First-principles data

Compound, Symmetry, Case, Theory, Remark, Result, experimental value
trigonal CoNi2Al3 (10-10), P-3m1, 14.0 Å film, r²SCAN+rVV10, -, N(E) within ~0.2 eV of E_F 0.592 states/eV per atom, -
GeTiO3, R-3, "sheet, 2 layers", MS2, -, electron affinity 3.9 eV, -
tetragonal PtPdSi, I-4m2, "copper-for-palladium substitution (CuPd), 1 in 8", GGA-PBEsol, -, substitution energy 1.1 eV, -
tetragonal NbMnN, I4_1md, -, GGA-PBE, -, magnetization M 0.6 μ_B/atom, -
triclinic Sr3CaPd4In2, P1, -, GGA-PBEsol, -, formation energy from the elements -0.7 eV per atom, -
rhombohedral Pb8SeS3Te4, R-3m, -, MACE-MPA-0 (machine-learned potential), -, V/N 32 Å³/atom, -
orthorhombic K2PdAs2 (100), Cmcm, 6.6 Å film, GGA-PBE, -, VBM depth below vacuum 1.8 eV, -
tetragonal NbP, I4_1md, "titanium-for-niobium substitution (TiNb), 1 in 18", revTPSS, doubtful: it includes the strain energy of another functional's geometry, substitution energy -0.1 eV, -
hexagonal MoSSe, P6_3mc, -, HSE06@PBE, -, calculated energy band gap 1.1 eV, "MoSSe (Janus 1H monolayer, P3m1): optical gap 1.75 eV (monolayer, 77 K, photoluminescence)"
CoCuAl, I4mm, "(110) surface, 10.0 Å film", GGA-PBEsol, -, mean nearest-neighbour distance 2.399 Å; film thickness (nucleus to nucleus) 8.220 Å; minimum atomic pair distance r_min 2.327 Å, -
hexagonal HfWN2, P-6m2, -, GGA-PBEsol, -, N(E) within ~0.4 eV of E_F 0.184 states/eV per atom, -
monoclinic ZnSiO3, Cm, -, GGA-PBE, -, calculated maximum gap around the Fermi energy 0.787 eV; calculated energy of the lowest unoccupied state relative to the highest occupied state 0.787 eV, -